r2SCAN meta-GGA predicts that trigonal CoFe7LaBa (space group P-3m1) (remark: the magnetic order is undecided) has a maximum local magnetic moment of 2.85 μ_B, a magnetization of 1.19 T, a spin polarization ratio at the Fermi energy (absolute value) of 49 % and an E(lowest non-FM order) − E(FM) of 1 meV per magnetic atom.

r2SCAN+U gives Sm2MnO4 (space group I4/mmm) (remark: 4f moments left out) a maximum local magnetic moment of 3.93 μ_B, a magnetization of 0.00 T and an E(lowest non-FM order) − E(FM) of -49 meV per magnetic atom.

Experiment gives MnO (Fm-3m) an ordered moment of 4.79 μB (for Mn). HSE06 hybrid DFT gives orthorhombic MnO (space group Cmc21) a maximum local magnetic moment of 4.01 μ_B, a magnetization of 0.00 T and an E(lowest non-FM order) − E(FM) of -202 meV per magnetic atom.

r2SCAN meta-GGA predicts that Li2MnSnS4 (space group Pc) has a maximum local magnetic moment of 4.20 μ_B, a magnetization of 0.00 T and an E(lowest non-FM order) − E(FM) of -6 meV per magnetic atom.

r2SCAN meta-GGA predicts that tetragonal BeCo2Ge2 (space group I4/mmm) has a maximum local magnetic moment of 1.07 μ_B, a magnetization of 0.00 T, a spin polarization ratio at the Fermi energy (absolute value) of 0.0 % and an E(lowest non-FM order) − E(FM) of -8 meV per magnetic atom.

r2SCAN+U predicts that rhombohedral AlMn2SbO6 (space group R3) has a maximum local magnetic moment of 4.20 μ_B, a magnetization of 0.00 T and an E(lowest non-FM order) − E(FM) of -29 meV per magnetic atom.

r2SCAN meta-GGA gives tetragonal RhNiSr2O6 (space group I4/m) a maximum local magnetic moment of 1.65 μ_B, a magnetization of 0.00 T and an E(lowest non-FM order) − E(FM) of -11 meV per magnetic atom.

As measured, Cr2MnO4 (Fd-3m) has a saturation moment per atom of 0.171 μB (spinel, net moment below Curie temperature, conical spiral structure). r2SCAN meta-GGA predicts that spinel Cr2MnO4 has a maximum local magnetic moment of 3.93 μ_B, a magnetization of 0.16 T and an E(lowest non-FM order) − E(FM) of -45 meV per magnetic atom.

r2SCAN+U gives monoclinic MoWMnO6 (space group Pc) a maximum local magnetic moment of 4.13 μ_B, a magnetization of 0.34 T and an E(lowest non-FM order) − E(FM) of -21 meV per magnetic atom.

PBE+U gives hexagonal VCsF3 (space group P63/mmc) a maximum local magnetic moment of 2.23 μ_B, a magnetization of 0.00 T and an E(lowest non-FM order) − E(FM) of -91 meV per magnetic atom.

DFT (PBE) gives rhombohedral UB2C (space group R-3m) a maximum local magnetic moment of 1.56 μ_B, a magnetization of 0.47 T, a spin polarization ratio at the Fermi energy (absolute value) of 31 % and an E(lowest non-FM order) − E(FM) of 48 meV per magnetic atom.

Experimentally, AlNbCo2 (Fm-3m) has an ordered moment of 0.67 μB (for Co) and a saturation moment per atom of 0.338 μB (at 4.2 or 5 K). r2SCAN meta-GGA predicts that Heusler AlNbCo2 (space group Fm-3m) has a maximum local magnetic moment of 1.20 μ_B, a magnetization of 0.45 T, a spin polarization ratio at the Fermi energy (absolute value) of 100 % and an E(lowest non-FM order) − E(FM) of 125 meV per magnetic atom.

Experimentally, MnRhAs (P-62m) has an ordered moment of 3.55 μB (for Mn, roughly, at 6 K, by neutron diffraction). r2SCAN+rVV10 gives MnRhAs (space group P-62m) a maximum local magnetic moment of 3.91 μ_B, a magnetization of 0.00 T, a spin polarization ratio at the Fermi energy (absolute value) of 0.0 % and an E(lowest non-FM order) − E(FM) of -15 meV per magnetic atom.

r2SCAN+U predicts that Rb2VO3 (space group Cmcm) has a maximum local magnetic moment of 0.65 μ_B, a magnetization of 0.00 T and an E(lowest non-FM order) − E(FM) of -88 meV per magnetic atom.

As measured, Cu2LiO2 (orthorhombic, Pnma) has an ordered moment of 0.85 μB (for Cu, NMR and neutron diffraction). r2SCAN meta-GGA predicts that monoclinic Cu2LiO2 (space group C2/m) has a maximum local magnetic moment of 0.61 μ_B, a magnetization of 0.00 T and an E(lowest non-FM order) − E(FM) of -13 meV per magnetic atom.

r2SCAN+U gives triclinic CuMnC2O6 (space group P-1) a maximum local magnetic moment of 4.22 μ_B, a magnetization of 0.47 T and an E(lowest non-FM order) − E(FM) of -36 meV per magnetic atom.